Computed values

MACE-MPA-0 (machine-learned potential) gives VCdO3 (space group Cmcm, orthorhombic) (remark: without LO-TO splitting) a highest phonon wavenumber at q = 0 (without LO–TO splitting) of 865 1/cm. PBE0 predicts that wurtzite GaP (applied [0001]–[11-20] shear of +3.6%) has a calculated bandgap of 2.77 eV. Experiment gives GaP (P63mc) a band gap of 2.19 eV (nanostructure, film, 10 K, photoluminescence excitation). PBE gives SnO2 (space group P4_2/nmc, tetragonal) (constrained to the ZrO2 lattice) (remark: without LO-TO splitting) a highest phonon wavenumber at q = 0 (without LO–TO splitting) of 673 1/cm. When unstrained SnO2 (rutile, P42/mnm) is measured, the highest zone-centre phonon is 779.2 cm⁻¹ (powder, Raman). PBE+D3(BJ) gives ordered TiCl1.5I1.5 (space group Amm2, orthorhombic) (uniaxial strain ε = +1% along [100]) a magnetization M of 0.04 μB per atom. PW91 predicts that ordered Ge0.75Si0.25 (space group P-4m2, tetragonal) has a calculated Eg^dir of 0.395 eV. PBE+D3(BJ) gives ReTaSe4 (space group P-6m2, hexagonal) a ΔHf of -0.47 eV/atom. rev-vdW-DF2 predicts that SnGeS2 (space group Pmn21) has a ρ of 4.662 g/cm^3, an average nearest-neighbor distance ⟨dNN⟩ of 2.554 angstrom, a unit-cell edge length a of 3.853 angstrom, a b of 10.92 angstrom, a lattice constant c of 4.324 angstrom and a ⟨d⟩ from the S site to its 3 NNs of 2.574 angstrom. LDA gives wurtzite InN (space group P6_3mc, hexagonal) (+1% equibiaxial strain in (0001)) (remark: doubtful: it includes the strain energy of another functional's geometry) a ΔE vs. the undeformed cell of 4.393 meV/atom. PBE gives Cs2RbI3 (space group I4/mmm) a single-crystal elastic constant C13 of 2.56 GPa, a single-crystal elastic constant C33 of 20.01 GPa and a single-crystal elastic constant C44 of 2.69 GPa. MACE-MPA-0 (machine-learned potential) predicts that InAlO3 (space group Cm) (remark: without LO-TO splitting) has a highest phonon wavenumber at q = 0 (without LO–TO splitting) of 690 1/cm. vdW-DF2 predicts that Si5C3 (space group Pm, monoclinic) (under 3 GPa) has a near-Fermi-level density of states (DOS, window half-width ≈ 0.2 eV) of 0.238 states/eV per atom. PBE predicts that ordered Sn0.5Ge0.5 (space group P2, monoclinic) has a near-Fermi-level density of states (DOS, window half-width ≈ 0.2 eV) of 0.449 states/eV per atom. PBE predicts that ordered Ge0.9Si0.1 (space group R3m, rhombohedral) (remark: doubtful: it includes the strain energy of another functional's geometry) has a ΔHf of 0.02 eV/atom. PBEsol predicts that Co8MoNb2Ta (space group R3m, rhombohedral) (remark: doubtful) has a magnetization M of 0.05 μB per atom. GFN1-xTB (tight binding) gives ordered Ge0.25Si0.75 (space group Fmm2, orthorhombic) (uniaxial strain ε = -1.5% along [001]) an atomic volume of 23.6 Å3/atom. PBEsol gives NbV2TiO8 (space group Pm, monoclinic) (-2% equibiaxial strain in (010)) a magnetization M of 0.23 μB per atom. vdW-DF gives ordered Na0.5Li0.5TaO3 (space group R3, rhombohedral) a directionally averaged hole effective mass (harmonic mean) of 2.721 m0. PBE predicts that ordered YSc0.5In0.5N2 (space group I4/mmm, tetragonal) (+2% equibiaxial strain in (110)) (remark: without LO-TO splitting) has a highest phonon wavenumber at q = 0 (without LO–TO splitting) of 455 1/cm. PBE predicts that a nanosheet of BiSbSe3 (biaxial strain ε∥ = +1.2%) has a ΔE vs. the undeformed cell of 2.125 meV/atom and a mean normal membrane stress (tension positive) of 0.971 N/m. LDA gives SnHgSeTe (space group P4/mmm, tetragonal) a ΔHf of -0.22 eV/atom. PBE gives a nanosheet of NiSBr (uniaxial strain of +6% parallel to the shortest primitive vector) a near-Fermi-level density of states (DOS, window half-width ≈ 0.2 eV) of 0.658 states/eV per atom. PBE predicts that Ru3CoSi4 (space group Pm, monoclinic) has an atomic volume of 13.2 Å3/atom. PBE gives K2TiMoO6 (space group Amm2) (remark: doubtful: it includes the strain energy of another functional's geometry) a ΔHf of -2.46 eV/atom. PBEsol predicts that ordered Hf0.75Ti0.25N (space group R-3m, rhombohedral) (+1% equibiaxial strain in (0001)) has a unit-cell edge length a of 3.167 angstrom, a lattice constant c of 30.32 angstrom, a ρ of 12.09 g/cm^3, an average nearest-neighbor distance ⟨dNN⟩ of 2.215 angstrom, a minimum distance from Ti to its nearest neighbors of 2.182 angstrom and a d_max from Ti to its first coordination shell of 2.182 angstrom.